DFT results

According to r2SCAN meta-GGA, NaCl-type yttrium monoselenide has a bulk modulus of 85 GPa. In the lab, it shows a bulk modulus of 82 GPa (powder, high-pressure energy-dispersive XRD).

According to GGA-PBEsol, InGaAl2O6 (space group Cm, no. 8) ([100] axis strained by -3%, remaining dimensions unchanged) has a calculated band gap of 2.67 eV.

According to MACE-MPA-0 (machine-learned potential), SnSi5C6 (space group P3m1, no. 156) has an elastic constant C44 of 108.1 GPa.

According to GGA-PBEsol, Ag2AuSn (space group P3m1, no. 156) (+0.5% isotropic strain within the (0001) plane) has a mean Fermi velocity of 10.79 10⁵ m/s, an energy relative to the unstrained cell of 0.251 meV/atom and a mean in-plane stress, positive in tension of 0.383 GPa.